Relaxed structures from a DFT study of interstitial Ru in GeSe (Pnma)

They can include metastable forms and reference structures, such as a clean host or a free molecule. Learned potentials proposed many of the starting structures, and made any amorphous part.

A periodic cell (Ge24RuSe24, charge +1, net moment 1 μB), relaxed in r2SCAN+rVV10 with forces of up to 0.15 eV/Å left:
49
Lattice="0 -3.7969 -9.0978 0 -11.3908 0 -10.9665 0 -4.5489" pbc="T T T"
Ge -9.39 -10.218 -12.831
Se -9.396 -4.781 -11.624
Se -9.28 -12.248 -11.482
Ge -6.733 -12.21 -10.785
Se -9.156 -8.492 -10.84
Ge -6.913 -4.62 -10.85
Ge -6.39 -8.447 -10.569
Ge -1.329 -4.814 -9.6
Ge -1.454 -12.383 -9.544
Se -7.221 -2.732 -9.191
Se -3.911 -12.456 -8.982
Se -7.038 -10.429 -8.991
Se -3.993 -8.615 -8.994
Se -6.999 -6.43 -9.046
Se -3.762 -4.855 -8.94
Ge -9.605 -10.268 -8.826
Ge -9.486 -6.696 -8.78
Ge -9.655 -2.741 -8.53
Ru -0.107 -8.548 -7.992
Ge -4.226 -10.591 -7.312
Ge -4.071 -6.719 -7.255
Ge -4.058 -3.01 -7.2
Se -9.412 -8.469 -6.996
Se -9.269 -4.625 -6.941
Se -1.5 -2.806 -6.872
Se -9.409 -12.302 -6.834
Se -1.659 -10.357 -6.772
Se -1.539 -6.851 -6.762
Ge -6.957 -8.534 -6.351
Ge -6.798 -4.567 -6.279
Ge -6.963 -12.365 -6.224
Ge -0.462 -4.682 -5.433
Ge -1.145 -12.352 -5.163
Ge -1.432 -8.61 -4.93
Se -7.152 -6.544 -4.682
Ge -9.786 -3.175 -4.697
Se -3.698 -12.398 -4.594
Se -7.236 -10.387 -4.627
Se -3.593 -4.833 -4.637
Se -3.903 -8.629 -4.469
Se -7.307 -2.87 -4.457
Ge -9.711 -10.4 -4.09
Ge -4.147 -2.987 -3.054
Ge -4.245 -6.598 -2.956
Ge -4.175 -10.594 -2.834
Se -1.779 -6.734 -2.248
Se -1.706 -2.909 -2.234
Se -1.718 -10.495 -2.136
Ge -1.628 -4.85 -0.706
